Computed values

Q: What does PET-OMat-S (machine-learned potential) give for AlNbC2 [No. 156] (remark: doubtful)?
A: The elastic constant C44 is 105.0 GPa, the Poisson's ratio (Hill average) is 0.303, the longitudinal speed of sound in a polycrystal is 8.095 km/s, the transverse speed of sound in a polycrystal is 4.301 km/s and the elastic Debye temperature is 616.5 K.

Q: What does PBEsol give for ordered Hf0.25Ti0.75C [No. 221]?
A: The longitudinal speed of sound in a polycrystal is 8.341 km/s, the transverse speed of sound in a polycrystal is 5.048 km/s and the elastic Debye temperature is 757.2 K.

In the lab, ZnSe (P63mc) shows a volume of 22.39 Å³/atom (diffraction).
Task: estimate the PBEsol result for hexagonal zinc selenide.
Answer: volume 22 Å³ per atom

Experiment gives AlAs (F-43m) a band gap of 2.16 eV (approximate).
Q: What does GW (G₀W₀@PBEsol) give for zinc-blende AlAs [F-43m]?
A: The calculated band gap is 2.0 eV.